First-principles data

| compound | symmetry | case | method | theoretical bandgap [eV] | measured |
|---|---|---|---|---|---|
| GaYO2S | P4mm, no. 99 | on the lattice of YAlO2S | DD-RSH-CAM | 4.6 | - |
| AlPtTa | F-43m, no. 216 | - | hybrid DFT (HSE06) | 1.2 | - |
| In3ScSe6 | R3, no. 146 | - | DFT-PBEsol | 0.6 | - |
| Sc6SiGeC2 | Fm-3m, no. 225 | -0.8% biaxial strain in the (001) plane | DFT (r2SCAN) | 0.0 | - |
| GaZn2AgBa | Imm2, no. 44 | at 3 GPa | DFT (r2SCAN) | 0.0 | - |
| Ga4InP4Sb | R3m, no. 160 | - | DFT-PBEsol | 0.0 | - |
| MgMnC2O6 | R-3 | -0.5% biaxial strain in the (10-10) plane | M08-SO | 9.2 | - |
| Co2Ni2GePb | P4mm, no. 99 | - | DFT-PBEsol | 0.0 | - |
| AuBa2P | R3m, no. 160 | - | mBJ | 1.5 | - |
| Mg2GeO4 | P-3m1, no. 164 | - | r2SCAN+D3(BJ) | 4.4 | Mg2GeO4 (spinel, Fd-3m): optical gap = 5.1 eV (film, spectroscopic ellipsometry) |
| Rb2LaAgI6 | P-3m1 | - | DSH | 4.7 | - |
| Mo3S5Te | P3m1 | - | rev-vdW-DF2 | 0.0 | - |
| Si2Al3 | R-3m | - | DFT (r2SCAN) | 0.0 | - |
| Si3GeSn2 | I-4m2, no. 119 | +3% biaxial strain in the (001) plane | HLE17 | 0.0 | - |
| Rb2CsCl3 | P-3m1, no. 164 | - | DD-r2SCANH | 8.4 | - |
| Au3AsTe4 | I-42m, no. 121 | - | DFT-PBEsol | 0.0 | - |
| stolzite (WPbO4) | - | started as C2/c | DSH | 5.2 | band gap = 4.7 eV (thermoluminescence and photocurrent) |
| ZrHfPbBaO6 | Cm, no. 8 | - | hybrid DFT (HSE06) | 4.8 | - |
| CoPS | Pmn21, no. 31 | -2% uniaxial strain along [100] | hybrid DFT (HSE06) | 1.0 | unstrained CoPS (pyrite-type derivative, tetragonal): band gap = 0.4 eV (298 K) |
| ZnHgCd4Te6 | P3m1, no. 156 | - | GLLB-SC | 0.7 | - |
| V2O2IBr3 | P1 | - | HISS | 1.8 | - |
| hcp Ar | - | - | evGW0@r2SCAN | 14.0 | Ar (Fm-3m): optical gap = 12.06 eV (n=1 exciton in vacuum-ultraviolet absorption) |
| IrKSe2 | R-3m, no. 166 | - | DD-r2SCANH | 1.8 | - |
| CuIr2Hf3 | P4/mmm, no. 123 | - | LAK | 0.0 | - |
| PdPtSn2 | Pmn21 | - | hybrid DFT (HSE06) | 0.0 | - |
| bcc Ta | - | - | hybrid DFT (HSE06) | 0.0 | band gap = 0 eV (a metal, no gap) |
| chalcopyrite SnCdAs2 | - | -1.5% biaxial strain in the (100) plane | HISS | 0.7 | unstrained SnCdAs2 (chalcopyrite, I-42d): band gap = 0.26 eV (298 K) |
| MgCaSrAsP | Cmc21, no. 36 | - | hybrid DFT (HSE06) | 1.7 | - |
| V2Ni2PtPd | Pmm2 | - | PBEsol+DMFT | 0.0 | - |
| AlInAgMg | Cm, no. 8 | - | OFR2 | 0.0 | - |
| Co3IrNb2 | R-3m, no. 166 | - | PBEsol+DMFT | 0.0 | - |
| HgZn4Te4S | I-4 | - | DFT (r2SCAN) | 1.3 | - |